Calculated properties

DFT (PBEsol) gives rock-salt YS [Fm-3m] an average volume per atom of 20 A^3/atom. As measured, YS (Fm-3m) has a volume of 20.65 Å³/atom (diffraction).
DFT-LDA predicts that HgZnSSe [P3m1] has an average volume per atom of 23 A^3/atom.
DFT (PBEsol) predicts that Mg2Ni3B [R-3m] has an average volume per atom of 11 A^3/atom.
DFT (PBE) gives B2 ScCu an average volume per atom of 17 A^3/atom. Experiment gives it a volume of 17.26 Å³/atom (diffraction).
RPBE predicts that AuCd [P63/mmc] has an average volume per atom of 23 A^3/atom. Measurements on AuCd (Pm-3m) find a volume of 18.30 Å³/atom (diffraction).
DFT-LDA predicts that Zr4C3N [Pm-3m] has an average volume per atom of 12 A^3/atom.
DFT-LDA predicts that zinc-blende BeS [F-43m] has an average volume per atom of 14 A^3/atom.
PBEsol+D3(BJ) gives KLaS2 [R-3m] (biaxially strained by +1.5% in the (0001) plane) an average volume per atom of 27 A^3/atom. When unstrained KLaS2 (R-3m) is measured, the volume is 28.79 Å³/atom (300 K, diffraction).
r2SCAN meta-GGA gives alpha-Ta2C [P-3m1] an average volume per atom of 14 A^3/atom. Measurements on it find a volume of 13.77 Å³/atom (293 K, diffraction).
DFT (PBEsol) gives CdP2O6 [P-31m] an average volume per atom of 10 A^3/atom. Measurements on CdP2O6 (C2/c) find a volume of 13.41 Å³/atom (296 K, diffraction).
DFT-LDA gives WC-type NbN [P-6m2] (+2% uniaxial strain along [11-20]) an average volume per atom of 11 A^3/atom. In the lab, unstrained NbN (P-6m2) shows a volume of 10.44 Å³/atom (diffraction).
DFT (PBE) gives NaAlSi [P4/nmm] an average volume per atom of 21 A^3/atom. When NaAlSi (P4/nmm) is measured, the volume is 21.03 Å³/atom (diffraction).
SevenNet-0 (machine-learned potential) gives Cu [Fm-3m] (biaxially strained by -2.25% in the (001) plane) an average volume per atom of 12 A^3/atom. Experimentally, unstrained Cu (Fm-3m) has a volume of 11.81 Å³/atom (diffraction).
Stillinger-Weber (force field) gives Zn2SeTe [P-4m2] (at 2 GPa) an average volume per atom of 25 A^3/atom.
DFT (PBEsol) predicts that cubic Rb2S (biaxially strained by +0.8% in the (001) plane) has an average volume per atom of 38 A^3/atom. Experiment gives unstrained Rb2S (Fm-3m) a volume of 37.31 Å³/atom (diffraction).
DFT (PBEsol) predicts that TaRhW2 [P4/mmm] has an average volume per atom of 16 A^3/atom.